Compound, Space group, System, Method, Remark, Result, experimental value
TiCo2Al3, P4/mmm, "(1 1 0) slab, t_film = 7.9 Å", HSE06 hybrid DFT, -, calculated bandgap 0.00 eV, -
NbVMo3, Cmcm, -, HSE06 hybrid DFT, doubtful: it includes the strain energy of another functional's geometry, formation energy -0.11 eV atom⁻¹, -
LiPdH, P4/mmm, "(1 1 0) slab, t_film = 3.9 Å", r²SCAN+SOC, -, electronic density of states near the Fermi level (within about 0.2 eV) 0.112 states/eV per atom, -
LaCuZnGa2, I-4m2, "(1 0 0) slab, t_film = 6.4 Å", BEEF-vdW, doubtful, electronic density of states near the Fermi level (within about 0.2 eV) 0.706 states/eV per atom, -
ScAg5O9, P1, middle one of the dopant pairs, GGA-PBEsol, -, E_int of the pair (< 0 for attraction) -0.066 eV, -
PdCo2NiGe2, P3m1, "(11-20) slab, t_film = 8.0 Å", GGA-PBEsol, -, specific surface energy 1.74 J m⁻², -
L12 YPd3, Pm-3m, "(111) surface, 9.4 Å film", GGA-PBEsol, -, specific surface energy 1.61 J m⁻², -
NbW3S7Se, Cm, "As substituting for S (site 4 of 7), 1 in 14", HSE06+D3(BJ), -, electronic density of states near the Fermi level (within about 0.4 eV) 0.206 states/eV per atom, -
Sc3RhPd2Ga3, P-62m, "neutral Pd-site vacancy (V_{Pd}), 27-atom supercell, referenced to the pure elements", SG4, doubtful: it includes the strain energy of another functional's geometry, formation energy E_f 2.21 eV, -
SrTe3, P-421m, -, r2SCAN meta-GGA, -, formation energy -0.93 eV atom⁻¹, -
MgAu2Ga, P63/mmc, -, PET-OMat-S (machine-learned potential), -, volume 18.7 Å³ per atom, "volume = 17.91 Å³/atom (297 K, diffraction)"
PtNi3GeSi3, R3, -, PBEsol+DMFT, -, largest long-lived d-shell local moment in the paramagnetic state 0.000 Bohr magnetons; largest instantaneous d-shell magnetic moment 0.961 Bohr magnetons, -
Cs2LiFeCl6, Fm-3m, -, HSE06 hybrid DFT, not the ground state, magnetic moment per atom 0.50 μB per atom, -
Pt9Ag2Au4, P-1, -, GGA-PBEsol, -, average bond length from Ag to its 12 closest atoms 2.813 angstrom, -
TaRhCu2, I-4m2, "neutral Cu-site vacancy (V_{Cu}) (site 2 of 2), 36-atom host supercell", HSE06 hybrid DFT, -, electronic density of states near the Fermi level (within about 0.4 eV) 0.353 states/eV per atom, -
K2NaMnCl6, I4/m, "Sr atom occupying a K lattice site (Sr_{K}), 1 in every 6 substituted", r2SCAN meta-GGA, -, average distance from the dopant site to its 8 nearest neighbors 3.136 angstrom; per-atom volume change ΔV/V_0 1.380 %, -